Calculated properties

Task: estimate the r2SCAN shifted to the HSE06 gap result for potassium peroxochromate (I-42m, no. 121).
Answer: refractive index in the long-wavelength limit 1.77, electronic dielectric constant 3.12, refractive index at a wavelength of 589 nm 1.81, birefringence Δn at long wavelengths 0.036, optical anisotropy Δn (589 nm) 0.032 and Abbe number (νd) 25
When it is measured, the refractive index is 1.774 (powder, at 589 nm, in the basal plane, grain immersion in white light).

Q: What does r2SCAN shifted to the HSE06 gap with spin–orbit coupling give for bismuth selenobromide (Pnma, no. 62)?
A: The refractive index in the long-wavelength limit is 3.05, the electronic dielectric constant is 9.27, the refractive index at a wavelength of 589 nm is 3.73, the birefringence Δn at long wavelengths is 0.319, the optical anisotropy Δn (589 nm) is 0.645 and the absorption threshold for vertical transitions at α = 1 μm⁻¹ is 1.76 eV.

Task: estimate the r2SCAN shifted to the HSE06 gap result for Sr₃Ca₄Sn₄ (Immm, no. 71).
Answer: refractive index in the long-wavelength limit 3.75, electronic dielectric constant 14.1, refractive index at a wavelength of 589 nm 4.39, birefringence Δn at long wavelengths 0.499, optical anisotropy Δn (589 nm) 1.399 and absorption threshold for vertical transitions at α = 1 μm⁻¹ 0.55 eV

Task: estimate the r2SCAN shifted to the HSE06 gap result for platinum tetrafluoride (Fdd2, no. 43).
Answer: refractive index in the long-wavelength limit 1.90, electronic dielectric constant 3.59, refractive index at a wavelength of 589 nm 1.97, birefringence Δn at long wavelengths 0.092, optical anisotropy Δn (589 nm) 0.121 and Abbe number (νd) 15